Computed values

## ordered Hg0.5Zn0.5Se (space group P3m1)
LDA results
ρ_calc: 7.090 g cm⁻³
avg. NN distance rNN: 2.493 Å
lattice constant a: 4.103 Å
lattice constant c: 34.05 Å
Se-site bond length averaged over the 4 nearest neighbours: 2.531 Å

## rocksalt TlBr (space group Fm-3m), -1.2% uniaxial strain along [001]
GGA-PBEsol results
ρ_calc: 6.752 g cm⁻³
avg. NN distance rNN: 3.240 Å
shortest Tl nearest-neighbour distance: 3.240 Å
maximum first-shell bond length around thallium: 3.285 Å
mean lateral strain ε_lat: 0.158 %
experimental value: unstrained TlBr (Pm-3m): density = 7.57 g/cm³ (single crystal, 293 K)

## NbSe2F (space group P4/mmm)
GGA-PBEsol results
ρ_calc: 4.493 g cm⁻³
avg. NN distance rNN: 2.253 Å
lattice constant a: 4.962 Å
lattice constant c: 4.052 Å
minimum Nb–neighbor distance d_min: 2.026 Å

## NaLaTa2O7 (space group P4/mmm)
GGA-PBEsol results
ρ_calc: 6.468 g cm⁻³
avg. NN distance rNN: 2.101 Å
lattice constant a: 3.849 Å
lattice constant c: 11.02 Å
Na-site bond length averaged over the 8 nearest neighbours: 3.073 Å

## KSrNb2O6 (space group P4/mmm)
r²SCAN results
ρ_calc: 5.234 g cm⁻³
avg. NN distance rNN: 2.171 Å
lattice constant a: 5.680 Å
lattice constant c: 4.017 Å
K-site bond length averaged over the 12 nearest neighbours: 2.867 Å

## HfZrN2 (space group P4/mmm)
GGA-PBE results
ρ_calc: 10.39 g cm⁻³
avg. NN distance rNN: 2.281 Å
lattice constant a: 3.229 Å
lattice constant c: 4.563 Å
Zr-site bond length averaged over the 6 nearest neighbours: 2.283 Å

## ordered NbAs0.25P0.75 (space group Cc), Cc order with 38% unlike pairs
GGA-PBE results
ρ_calc: 6.834 g cm⁻³
avg. NN distance rNN: 2.540 Å
lattice constant a: 9.552 Å
cell length b: 9.552 Å
lattice constant c: 6.221 Å
conventional unit cell angle β: 112.5 deg

## WRu2 (space group P-3m1)
GGA-PBE results
ρ_calc: 14.33 g cm⁻³
avg. NN distance rNN: 2.617 Å
lattice constant a: 4.369 Å
lattice constant c: 2.707 Å
Ru-site bond length averaged over the 8 nearest neighbours: 2.724 Å

## LuCuS2 (space group P3m1)
GGA-PBEsol results
ρ_calc: 6.691 g cm⁻³
avg. NN distance rNN: 2.362 Å
lattice constant a: 3.803 Å
lattice constant c: 5.997 Å
Lu-site bond length averaged over the 6 nearest neighbours: 2.666 Å

## ordered Ge0.5Si0.5O2 (space group Cm), Cm order with 25% unlike pairs
GGA-PBE results
ρ_calc: 2.394 g cm⁻³
avg. NN distance rNN: 1.693 Å
lattice constant a: 10.28 Å
cell length b: 10.20 Å
lattice constant c: 9.920 Å
conventional unit cell angle β: 118.5 deg

## FeTi2CSn (space group P4/mmm)
GGA-PBE results
remark: not the ground state
ρ_calc: 6.616 g cm⁻³
avg. NN distance rNN: 2.209 Å
lattice constant a: 4.267 Å
lattice constant c: 3.892 Å
Ti-site bond length averaged over the 2 nearest neighbours: 2.133 Å

## fluorite CdF2 (space group Fm-3m)
r²SCAN results
ρ_calc: 6.332 g cm⁻³
avg. NN distance rNN: 2.340 Å
lattice constant a: 5.404 Å
minimum Cd–neighbor distance d_min: 2.340 Å
experimental value: density = 6.33 g/cm³ (298 K), a = 5.41 Å (CaF2 type)

## CdS (space group P63mc)
GGA-PBEsol results
ρ_calc: 4.835 g cm⁻³
avg. NN distance rNN: 2.526 Å
lattice constant a: 4.126 Å
lattice constant c: 26.92 Å
Cd-site bond length averaged over the 4 nearest neighbours: 2.526 Å
experimental value: CdS (phase not stated): density = 4.82 g/cm³ (single crystal, hexagonal, class 6mm)

## BiF3 (space group Fm-3m), started as Fm-3m
GGA-PBEsol results
ρ_calc: 9.573 g cm⁻³
lattice constant a: 5.693 Å
experimental value: density = 8.3 g/cm³ (cubic, 298 K), a = 5.85 Å (BiF3 type)

## ordered ScGa0.5Al0.5O3 (space group R3)
GGA-PBEsol results
ρ_calc: 4.614 g cm⁻³
avg. NN distance rNN: 1.936 Å
lattice constant a: 5.115 Å
lattice constant c: 13.46 Å
Sc-site bond length averaged over the 6 nearest neighbours: 2.113 Å

## WTaGeSi3 (space group Cm)
r²SCAN results
ρ_calc: 10.06 g cm⁻³
avg. NN distance rNN: 2.637 Å
lattice constant a: 8.673 Å
cell length b: 3.271 Å
lattice constant c: 6.548 Å
conventional unit cell angle β: 112.0 deg

## VMoSe3S (space group P3m1)
PBE+D3(BJ) results
ρ_calc: 6.117 g cm⁻³
avg. NN distance rNN: 2.458 Å
lattice constant a: 3.245 Å
lattice constant c: 12.38 Å
V-site bond length averaged over the 6 nearest neighbours: 2.468 Å

## VN (space group P63/mmc)
GGA-PBEsol results
ρ_calc: 6.415 g cm⁻³
avg. NN distance rNN: 2.042 Å
lattice constant a: 2.719 Å
lattice constant c: 10.50 Å
V-site bond length averaged over the 6 nearest neighbours: 2.046 Å
experimental value: VN (Fm-3m): density = 6.1 g/cm³ (300 K)

## Al4SbAs3 (space group P-43m), +1.5% biaxial strain in the (001) plane
GGA-PBE results
ρ_calc: 3.695 g cm⁻³
avg. NN distance rNN: 2.536 Å
shortest Sb nearest-neighbour distance: 2.642 Å
maximum first-shell bond length around antimony: 2.642 Å
perpendicular strain ε⊥ along the (001) normal: -1.431 %

## AuCu3-type ScIn3 (space group Pm-3m)
GGA-PBE results
ρ_calc: 6.917 g cm⁻³
avg. NN distance rNN: 3.209 Å
lattice constant a: 4.538 Å
In-site bond length averaged over the 12 nearest neighbours: 3.209 Å
experimental value: a = 4.477 Å (Cu3Au type)

## Al3Ta3N8 (space group P-6)
LDA results
ρ_calc: 6.444 g cm⁻³
avg. NN distance rNN: 1.857 Å
lattice constant a: 8.216 Å
lattice constant c: 3.244 Å
Ta-site bond length averaged over the 4 nearest neighbours: 1.919 Å

## rorisite (CaFCl) (space group P4/nmm)
GGA-PBE results
ρ_calc: 2.956 g cm⁻³
avg. NN distance rNN: 2.578 Å
lattice constant a: 3.914 Å
lattice constant c: 6.932 Å
Ca-site bond length averaged over the 4 nearest neighbours: 2.375 Å
experimental value: a = 3.894, c = 6.818 Å (PbFCl type, single crystal, X-ray diffraction)

## ordered Si0.875Ge0.125 (space group P-43m), +2.4% biaxial strain in the (001) plane
r²SCAN results
ρ_calc: 2.659 g cm⁻³
avg. NN distance rNN: 2.387 Å
shortest Ge nearest-neighbour distance: 2.415 Å
maximum first-shell bond length around germanium: 2.415 Å
perpendicular strain ε⊥ along the (001) normal: -1.757 %

## WN (space group P63mc), at 8 GPa
GGA-PBE results
ρ_calc: 14.23 g cm⁻³
avg. NN distance rNN: 1.986 Å
minimum W–neighbor distance d_min: 1.986 Å
experimental value: WN (hexagonal, P-6m2) at ambient pressure: density = 15940 kg/m³

## RhGe (space group P63mc)
GGA-PBE results
ρ_calc: 7.044 g cm⁻³
avg. NN distance rNN: 2.382 Å
lattice constant a: 3.719 Å
lattice constant c: 6.910 Å
minimum Rh–neighbor distance d_min: 2.382 Å
experimental value: RhGe (Pnma): density = 9.7 g/cm³ (experimental, not X-ray)

## GeBiSbS4 (space group R3m)
rev-vdW-DF2 results
ρ_calc: 5.318 g cm⁻³
avg. NN distance rNN: 2.714 Å
lattice constant a: 3.932 Å
lattice constant c: 37.19 Å
mean distance between the S site and its first-shell neighbors: 2.793 Å

## ZnGeN2 (space group R3m)
GGA-PBEsol results
ρ_calc: 5.968 g cm⁻³
avg. NN distance rNN: 1.880 Å
lattice constant a: 3.186 Å
lattice constant c: 15.76 Å
mean distance between the Ge site and its first-shell neighbors: 1.795 Å

## Ba3SnTi2O9 (space group P4/mmm)
GGA-PBE results
ρ_calc: 6.283 g cm⁻³
avg. NN distance rNN: 2.184 Å
lattice constant a: 4.084 Å
lattice constant c: 12.21 Å
Ba-site bond length averaged over the 12 nearest neighbours: 2.885 Å

## AgF2 (space group P42/mnm)
PBE+D3(BJ) results
ρ_calc: 5.388 g cm⁻³
avg. NN distance rNN: 2.071 Å
lattice constant a: 5.023 Å
lattice constant c: 3.563 Å
minimum Ag–neighbor distance d_min: 2.071 Å
experimental value: AgF2 (orthorhombic, Pbca): density = 5.942 g/cm³

## NiMnV2O7 (space group C2)
GGA-PBEsol results
ρ_calc: 4.237 g cm⁻³
avg. NN distance rNN: 1.774 Å
lattice constant a: 6.203 Å
cell length b: 8.456 Å
lattice constant c: 5.012 Å
conventional unit cell angle β: 102.4 deg

## Al3NAs2 (space group Imm2)
r²SCAN results
ρ_calc: 3.814 g cm⁻³
avg. NN distance rNN: 2.097 Å
lattice constant a: 3.692 Å
cell length b: 11.22 Å
lattice constant c: 5.146 Å
mean distance between the Al site and its first-shell neighbors: 1.988 Å

## Zr2Al (space group I4/mcm)
GGA-PBE results
ρ_calc: 5.513 g cm⁻³
avg. NN distance rNN: 2.851 Å
lattice constant a: 6.835 Å
lattice constant c: 5.402 Å
Al-site bond length averaged over the 10 nearest neighbours: 2.881 Å
experimental value: a = 6.854, c = 5.501 Å (powder, X-ray diffraction); Zr2Al (phase not stated): density = 5.654 g/cm³ (X-ray density)